Computed values

1. CoNiSi₂ (space group Pmm2, #25), +4.5% [001]/[010] shear strain: PBE mean density of states in a window of roughly ±0.2 eV centred on EF 0.376 states/eV per atom, Fermi-surface average of vF 3.882 10⁵ m/s, spin polarisation near the Fermi level -30.54 %, highest spin moment of any atom 0.349 Bohr magnetons, E_strained − E_unstrained 9.837 meV per atom, stress in shear 6.050 GPa
2. zinc-blende FeN (space group F-43m, #216), under biaxial strain of +1% in the (001) plane: PET-OMat-S (machine-learned potential) (remark: without LO-TO splitting) maximum zone-center phonon frequency (no LO-TO splitting) 606 cm⁻¹
3. Sc6FeSb2 (space group P-62m): WC volume per atom 21.3 Å³/atom [lab value: volume = 21.81 Å³/atom (diffraction)]
4. B2 AlRh: PET-OMat-S (machine-learned potential) volume per atom 13.5 Å³/atom
5. Li₂VNbO₆ (space group R-3, #148): PBEsol E_form -2.47 eV/atom
6. ordered Mg₀.₅Cd₀.₅Cl₂, 2D slab, isotropic in-plane strain of +1.5%: r²SCAN+D3(BJ) calculated lowest direct band-gap energy E_dir 5.045 eV
7. CaCdCoAs2 (space group I-4m2): r2SCAN mean density of states in a window of roughly ±0.4 eV centred on EF 0.319 states/eV per atom, highest spin moment of any atom 1.958 Bohr magnetons
8. BaPbTiSnO6 (space group Ama2): SevenNet-l3i5 (machine-learned potential) incompressibility 49 GPa
9. MgSiO3 (space group R3c): rigid-ion Morse (force field) incompressibility 208 GPa [lab value: MgSiO3 (perovskite type, Pnma): bulk modulus = 260 GPa]
10. CuZn₂O₃ (space group P3m1, #156), P3m1 ordered phase, 17% dissimilar pairs: SevenNet-0 (machine-learned potential) E_form -1.13 eV/atom
11. ordered In₀.₅Ga₀.₅N (space group R-3m, #166): WC CBM effective mass 0.29 m_0
12. In₂GaAl₃As₆ (space group Cm, #8): SevenNet-l3i5 (machine-learned potential) volume per atom 25.6 Å³/atom
13. Nb₃AsP₂ (space group Cm, #8), Cm ordered phase, 25% dissimilar pairs: PET-OMAD-S (machine-learned potential) energy per atom referenced to the Cm-ordered phase with 50% unlike pairs -1.823 meV per atom
14. WMoO₅ (space group I4mm, #107): RPBE (remark: doubtful: it includes the strain energy of another functional's geometry) E_form -1.75 eV/atom
15. ZnNi3O4 (space group R-3m), +1% biaxial strain in the (0001) plane: PBEsol volume per atom 9.1 Å³/atom
16. TiSi₃O₈ (space group Immm, #71): SevenNet-l3i5+D3(BJ) (machine-learned potential) volume per atom 8.5 Å³/atom
17. L10 PdZn (space group P4/mmm, #123): r2SCAN volume per atom 14.0 Å³/atom [lab value: volume = 14.06 Å³/atom (diffraction)]
18. GaS, 2D slab: PBEsol ionisation energy 6.26 eV
19. Al3P2As (space group P3m1): PBE+D4 CBM effective mass 0.35 m_0
20. Sr₂TiSnO₆ (space group P4/mmm, #123): PBEsol+U (remark: doubtful) direction-averaged hole mass mh (harmonic mean) 1.072 m_0
21. zinc-blende Si₀.₅Ge₀.₅: LDA calculated lowest direct band-gap energy E_dir 1.390 eV
22. ordered Hf₀.₂₅Ti₀.₇₅O₂ (space group C222, #21), under biaxial strain of -2% in the (001) plane: PBEsol volume per atom 11.7 Å³/atom
23. Ge7Si3 (space group R3m), +1.6% biaxial strain in the (10-10) plane: PET-OMat-S (machine-learned potential) volume per atom 23.3 Å³/atom
24. MgSnO₂ (space group P2₁/m, #11), +1.2% [001]/[010] shear strain: r²SCAN+D3(BJ) E_strained − E_unstrained 0.447 meV per atom, stress in shear 0.761 GPa